AlScMgTe4 in I-4, +1% [110] uniaxial strain by HSE06 => calculated smallest valence-to-conduction band gap at the same k-point 2.511 eV, total energy per atom referenced to zero strain 0.375 meV atom⁻¹, σ (uniaxial, tension positive) 0.351 GPa
Bi2Mg3S2Cl8 in C2/m by rev-vdW-DF2+U => calculated smallest valence-to-conduction band gap at the same k-point 2.018 eV
Sn4CuAu2Co in P3m1 by r2SCAN => volume 20.0 Å³/atom
PuPt2Si2 in P4/nmm, +1.5% biaxial strain in the (001) plane by PBEsol (remark: not the ground state) => calculated energy gap 0.00 eV
Al4CoNb2 in Cm by LDA => electronic DOS in a window of about ±0.2 eV centered on the Fermi energy 0.620 states/eV per atom, spin polarization ratio near the Fermi energy -5.72 %, largest on-site spin moment 0.334 Bohr magnetons
Sr2OTe in P4/nmm, under 2 GPa pressure by HSE06 => calculated energy gap 2.75 eV
Rh3V2 in I4/mmm by r2SCAN => volume 13.6 Å³/atom
rutile niobium(IV) oxide in P4_2/mnm by r2SCAN => formation energy from the elements -2.80 eV/atom; vs experiment: formation enthalpy = -797 kJ/mol (rutile type)
MgLi2I4 in P-1 by PBEsol => volume 29.4 Å³/atom
MgAgCaSr in Cm by BEEF-vdW (remark: doubtful: it includes the strain energy of another functional's geometry) => formation energy from the elements -0.15 eV/atom
rhombohedral perovskite lanthanum aluminium oxide, ε_biax = +2% in the (10-10) plane by rev-vdW-DF2 => calculated smallest valence-to-conduction band gap at the same k-point 3.861 eV; vs experiment: unstrained LaAlO3 (R-3c): band gap = 5.6 eV (single crystal, optical measurement)
CuCo2Ti3 in P4/mmm by HSE06 => electronic DOS in a window of about ±0.2 eV centered on the Fermi energy 0.847 states/eV per atom